Calculated properties

With r²SCAN+rVV10, we obtain for SbSe3 (C2) an average volume per atom of 26.4 Å3/atom. Calculations on nevskite (BiSe) with r²SCAN+D4 yield an average volume per atom of 30.4 Å3/atom. When BiSe (Fm-3m) is measured, the volume is 26.87 Å³/atom (diffraction). With DFT-r2SCAN, we obtain for trigonal La3O4 (P-3m1) an average volume per atom of 17.8 Å3/atom. With r²SCAN+rVV10, we obtain for orthorhombic Y(C2N3)(CN2) (Pnma) an average volume per atom of 12.2 Å3/atom. Calculations on triclinic MgNiGe3As4 (P1) with r²SCAN+rVV10 yield an average volume per atom of 19.9 Å3/atom. Calculations on orthorhombic Y2AgNiO5 (Immm) with r²SCAN+U yield an average volume per atom of 13.6 Å3/atom. Calculations on monoclinic Ni2Zr(CN2)N2 (C2/m) with r²SCAN+rVV10 yield an average volume per atom of 11.3 Å3/atom. With DFT-r2SCAN, we obtain for hexagonal ScPtSi (P-62m) an average volume per atom of 16.2 Å3/atom.